First-principles data

## Ca4Mg3Cd [#229]
PET-OMat-S (machine-learned potential) results
Voigt-Reuss-Hill Poisson ratio ν_VRH: 0.269
longitudinal wave speed c_L in a polycrystal: 4.279 km/s
S-wave velocity of the polycrystalline material: 2.405 km/s
Debye temperature from elastic wave velocities: 255.1 K

## FeCoRuGe [#216], (1+1) SL
HSE06 hybrid DFT results
Voigt-Reuss-Hill Poisson ratio ν_VRH: 0.319
longitudinal wave speed c_L in a polycrystal: 5.865 km/s
S-wave velocity of the polycrystalline material: 3.027 km/s
Debye temperature from elastic wave velocities: 433.3 K

## fluorite-type platinum dialuminide
DFT (PBEsol) results
Voigt-Reuss-Hill Poisson ratio ν_VRH: 0.363
longitudinal wave speed c_L in a polycrystal: 4.924 km/s
S-wave velocity of the polycrystalline material: 2.281 km/s
Debye temperature from elastic wave velocities: 297.0 K

## C15 TaV2
vdW-DF3-opt1 results
Voigt-Reuss-Hill Poisson ratio ν_VRH: 0.414
longitudinal wave speed c_L in a polycrystal: 4.956 km/s
S-wave velocity of the polycrystalline material: 1.898 km/s
Debye temperature from elastic wave velocities: 262.1 K
experiment: Poisson's ratio 0.375 (300 K, resonant ultrasound spectroscopy), Debye temperature 295 K (polycrystal, from elastic constants, resonant ultrasound spectroscopy)

## fluorite-type PtIn2
DFT (PBEsol) results
Voigt-Reuss-Hill Poisson ratio ν_VRH: 0.369
longitudinal wave speed c_L in a polycrystal: 3.695 km/s
S-wave velocity of the polycrystalline material: 1.684 km/s
Debye temperature from elastic wave velocities: 202.9 K

## wolfram (W)
DFT (PBEsol) results
Voigt-Reuss-Hill Poisson ratio ν_VRH: 0.291
longitudinal wave speed c_L in a polycrystal: 5.236 km/s
S-wave velocity of the polycrystalline material: 2.844 km/s
Debye temperature from elastic wave velocities: 377.3 K
experiment: Poisson's ratio 0.28 (bcc), longitudinal speed of sound 5.216 km/s (298 K, quasi-isotropic), transverse speed of sound 2870 m/s (bcc), Debye temperature 310 K (approximate value)

## Pd2In3Ga [Pn-3m]
PET-MAD-S 1.6 (machine-learned potential) results
Voigt-Reuss-Hill Poisson ratio ν_VRH: 0.411
longitudinal wave speed c_L in a polycrystal: 3.669 km/s
S-wave velocity of the polycrystalline material: 1.429 km/s
Debye temperature from elastic wave velocities: 175.1 K

## MnCo2 [#227]
MACE-MPA-0 (machine-learned potential) results
Voigt-Reuss-Hill Poisson ratio ν_VRH: 0.306
longitudinal wave speed c_L in a polycrystal: 5.701 km/s
S-wave velocity of the polycrystalline material: 3.015 km/s
Debye temperature from elastic wave velocities: 437.5 K